Computed values

## PrScAgZn (P4mm)
DFT (PBEsol) results
density of states N(E) averaged over approximately E_F ± 0.2 eV: 2.628 states/eV per atom
electron spin polarization in an energy window around E_F: 70.73 %
maximum site-projected spin moment: 2.119 μB

## ScInNb2S4Se4, sheet
DFT (PBEsol) results
density of states N(E) averaged over approximately E_F ± 0.2 eV: 0.185 states/eV per atom

## PdBi (P63/mmc)
DFT (PBEsol) results
volume per atom: 22 Å3/atom
observed: volume 22.04 Å³/atom (diffraction)

## NbFe6Ge6 (P6/mmm)
SevenNet-0 (machine-learned potential) results
ΔE_f: -0.2 eV per atom